Crystal & Symmetry & Functional & Mean atomic volume [Å3/atom] & measured \\
\hline
SSeYb$_{2}$ & #123 & DFT-PBE & 24.2 & - \\
cubic SrTiO3 & Pm-3m & PW91 & 12.2 & volume 11.91 Å³/atom (diffraction) \\
In$_{6}$SSe$_{5}$ & #8 & MACE-MPA-0+D3(BJ) (machine-learned potential) & 29.7 & - \\
ZrTa3C4 & Pm-3m & DFT-PBE & 11.6 & - \\
Cd8Zn4Se3S5Te4 & P1 & DFT (r2SCAN) & 27.2 & - \\
As$_{3}$Ga$_{2}$In$_{2}$P & #8 & DFT-PBEsol & 24.7 & - \\
GeN$_{2}$OSi & #4 & DFT-PBE & 13.2 & - \\
Pt2Mo-type VNi2 & Immm & DFT-PBEsol & 11.0 & volume 11.57 Å³/atom (diffraction) \\
HfN$_{5}$Ti$_{3}$Zr & #44 & PET-MAD-S 1.6 (machine-learned potential) & 10.6 & - \\
Au$_{4}$CdZn$_{3}$ & #166 & DFT-PBEsol & 16.3 & - \\
YAgSi & P-62m & DFT-PBEsol & 19.3 & - \\
W2MoSi6 & C222 & PW91 & 13.7 & - \\
CoRuSi$_{2}$ & #4 & SevenNet-l3i5 (machine-learned potential) & 12.2 & - \\
zinc-blende GeSi & #216 & PBE+D2 & 20.9 & - \\
AlGa$_{3}$InP$_{5}$ & #160 & DFT-PBEsol & 21.2 & - \\
Al$_{5}$GaP$_{6}$ & #157 & MACE-MPA-0 (machine-learned potential) & 20.8 & - \\
MnP-type GeNi & - & DFT-PBEsol & 13.1 & volume 13.40 Å³/atom (diffraction) \\
HfN$_{8}$PbSi$_{4}$ & #160 & GFN1-xTB (tight binding) & 10.5 & - \\
Ge$_{5}$Pb & #12 & PET-OMat-S (machine-learned potential) & 26.8 & - \\
FeSi-type GeRu & - & DFT (LDA) & 13.8 & - \\
α-GeSe & Pnma & DFT (LDA) & 21.4 & volume 22.57 Å³/atom (diffraction) \\
GeO$_{6}$SnZn$_{2}$ & #12 & DFT-PBEsol & 11.5 & - \\
tetragonal WO3 & P4/ncc & PET-OMat-S (machine-learned potential) & 14.3 & volume 13.74 Å³/atom (diffraction) \\
AcBrO & #129 & DFT-PBEsol & 22.5 & volume 22.62 Å³/atom (diffraction) \\